Computed values

Q: What does PBE+rVV10L give for ordered ZnSe₀.₅Te₀.₅ in P3m1, no. 156?
A: The bulk modulus B0 is 51 GPa.

Task: estimate the DFT-PBEsol result for CrTi₂ZrN₄ in P2/m, no. 10.
Answer: formation energy -1.54 eV per atom

Q: What does DFT-PBE give for K2ClBr in R-3m (-1.5% uniaxial strain along [11-20])?
A: The calculated bandgap is 4.48 eV.

Task: estimate the PET-OMAD-S (machine-learned potential) result for NaBr in Cmcm.
Answer: average volume per atom 27.7 A^3/atom
When NaBr (Fm-3m) is measured, the volume is 26.64 Å³/atom (diffraction).

Q: What does DFT-PBEsol give for ZrSiO4 in F-43m (remark: doubtful)?
A: The lowest zone-center optical phonon frequency (negative if imaginary) is 49.22 cm-1.

Task: estimate the DFT (LDA) result for Cd₂ZnSeTe₂ in Imm2, no. 44.
Answer: average volume per atom 28.8 A^3/atom

Task: estimate the HSE06@PBE result for ordered MoSe₀.₅Te₁.₅ in P3m1, no. 156 (+0.75% biaxial strain in the (0001) plane).
Answer: calculated smallest direct gap 1.372 eV

Q: What does DFT-PBEsol give for ScBiFe2O6 in R3 (spins alternating (0001) planes)?
A: The maximum local spin moment is 3.698 Bohr magnetons.

Task: estimate the DFT-HSE06 result for SrPbZrTiO6 in Pmm2 (-1.5% uniaxial strain along [001]).
Answer: calculated smallest direct gap 4.277 eV

Q: What does DFT (LDA) give for gallium antimonide (GaSb) (on the lattice of InSb)?
A: The avg. NN distance rNN is 2.798 Å and the average Ga-site bond length (4 nearest neighbors) is 2.798 Å.

Q: What does DFT-r2SCAN give for ordered W₀.₅Mo₀.₅O₃ in Imma, no. 74?
A: The cell parameter a is 7.487 Å, the length of lattice vector b is 7.487 Å, the lattice parameter c is 8.039 Å, the ρ is 5.539 g/cm^3, the avg. NN distance rNN is 1.811 Å and the distance from molybdenum to the closest atom in its first coordination shell is 1.719 Å.

Q: What does r2SCAN+D3(BJ) give for ScHO2 in Cmc21?
A: The relative total energy (R3̄m phase taken as zero) is -51.39 meV per atom.